In2SbAs in Pmc21 was studied in HSE06+D3, where its formation energy equals -0.18 eV/atom.
Experiment gives SrTiO3 (perovskite, Pm-3m) a formation enthalpy of -3.427 eV/atom (galvanic cell measurements). Within r²SCANh, strontium titanium oxide in R-3, rhombohedral is found to have a formation energy of -3.35 eV/atom.
Experiment gives ZnWO4 (P2/c) a formation enthalpy of -293 kcal/mol (298 K). zinc tungsten oxide in P6<sub>4</sub>22, hexagonal was studied in DFT (PBE), where its formation energy equals -1.95 eV/atom.
Within r2SCAN meta-GGA, Sr2NiIrO6 in I4/m is found to have a formation energy of -1.93 eV/atom.
Within r2SCAN meta-GGA, Ru<sub>3</sub>NdB<sub>2</sub> in P6/mmm, hexagonal is found to have a formation energy of -0.45 eV/atom.
Pt<sub>2</sub>YSi<sub>2</sub> in P4/nmm, tetragonal was studied in DFT (PBEsol), where its formation energy equals -1.16 eV/atom.
Pd5SnP in P4/mmm was studied in r2SCAN meta-GGA, where its formation energy equals -0.55 eV/atom.
Within r2SCAN meta-GGA, Mn<sub>2</sub>SrP<sub>2</sub> in P-3m1, trigonal is found to have a formation energy of -0.98 eV/atom.
Pb<sub>2</sub>GeSiO<sub>6</sub> in P2<sub>1</sub>/m, monoclinic was studied in r2SCAN meta-GGA, where its formation energy equals -1.97 eV/atom.
Sn<sub>2</sub>Ti<sub>2</sub>Ce<sub>2</sub>N in I4/mmm, tetragonal was studied in DFT (PBE), where its formation energy equals -0.85 eV/atom.
As measured, AgCl (Fm-3m) has a formation enthalpy of -127 kJ/mol (298.15 K). TlI-type silver monochloride was studied in r2SCAN meta-GGA, where its formation energy equals -0.61 eV/atom.
Within r2SCAN meta-GGA, Mg<sub>2</sub>NI in P2<sub>1</sub>/c, monoclinic is found to have a formation energy of -1.00 eV/atom.
Within r2SCAN meta-GGA, CaTlSiF<sub>7</sub> in Cmcm, orthorhombic is found to have a formation energy of -3.27 eV/atom.
Within r2SCAN meta-GGA, KSrGdWO6 in F-43m is found to have a formation energy of -2.90 eV/atom.
Within r2SCAN meta-GGA, LiYS2 in Cm is found to have a formation energy of -2.06 eV/atom.
Within r2SCAN meta-GGA, Cr<sub>2</sub>SrAs<sub>2</sub> in I4/mmm, tetragonal is found to have a formation energy of -0.70 eV/atom.
Within r²SCAN+rVV10, Mg3BiSb in P3m1 is found to have a formation energy of -0.40 eV/atom.
Within r²SCAN+rVV10, half-Heusler SnPdZr is found to have a formation energy of -0.87 eV/atom.
VFeK<sub>2</sub>O<sub>4</sub> in I-4, tetragonal was studied in r²SCAN+U, where its formation energy equals -1.99 eV/atom.
Cu2SnSiSe4 in Ama2 was studied in r2SCAN meta-GGA, where its formation energy equals -0.23 eV/atom.
Within r2SCAN meta-GGA, CuIrCe in Pnma, orthorhombic is found to have a formation energy of -0.52 eV/atom.
Within r2SCAN meta-GGA, AuPdHf in P4/nmm, tetragonal is found to have a formation energy of -0.79 eV/atom.
Within r²SCAN+rVV10, AuAgBr<sub>3</sub>Cl in Cc, monoclinic is found to have a formation energy of -0.37 eV/atom.
Within r²SCAN+U, cobalt metagermanate in C2/c, monoclinic is found to have a formation energy of -1.67 eV/atom.